With PBE+D3(BJ), we obtain for SnNbS2Se2 (P3m1) (4 GPa) a volume of 19.8 Å³/atom.
Calculations on HfRhGe (P-62m) (+2% axial strain in the [0001] direction) with DFT (PBE) yield a volume of 16.8 Å³/atom.
Calculations on GeAs2S2Te2 (R3m) (1.5 GPa) with rVV10 yield a volume of 24.2 Å³/atom.
With PBE+D3(BJ), we obtain for wurtzite GaAs (P63mc) a volume of 22.9 Å³/atom. As measured, GaAs (F-43m) has a volume of 22.59 Å³/atom (diffraction).
Calculations on LiCo2Sn (Fm-3m) with MACE-MPA-0 (machine-learned potential) yield a volume of 13.2 Å³/atom.
Calculations on ZnPtSe2 (P-3m1) with DFT (PBE) yield a volume of 19.7 Å³/atom.
With DFT-LDA, we obtain for PbRu2SnO6 (P4/mmm) (8 GPa) a volume of 11.3 Å³/atom.
Calculations on RbPb2PBr2 (P-6m2) (under biaxial strain of -2% in the (0001) plane) with DFT (PBE) yield a volume of 32.6 Å³/atom.
With CHGNet 0.3.0 (machine-learned potential), we obtain for cubic MoC a volume of 10.5 Å³/atom.
Calculations on AlB4N5 (R3m) with GFN1-xTB (tight binding) yield a volume of 6.9 Å³/atom.
Calculations on RbGaCuAs2 (P-4m2) (8 GPa) with DFT (PBE) yield a volume of 23.2 Å³/atom.
Calculations on Zr3TiO8 (P-43m) with DFT-LDA yield a volume of 10.5 Å³/atom.
Calculations on fcc Cu with DFT (PBEsol) yield a volume of 11.3 Å³/atom. When it is measured, the volume is 11.79 Å³/atom (293 K, diffraction).
With DFT (PBE), we obtain for ordered Sc0.5Ga0.5N (P3m1) (under biaxial strain of +2% in the (11-20) plane) a volume of 13.5 Å³/atom.
With DFT (PBE), we obtain for ordered Hg0.75Cd0.25S0.5Te0.5 (P4/mmm) (6 GPa) a volume of 23.4 Å³/atom.
With SevenNet-0 (machine-learned potential), we obtain for Ga3P2Sb (P3m1) a volume of 23.3 Å³/atom.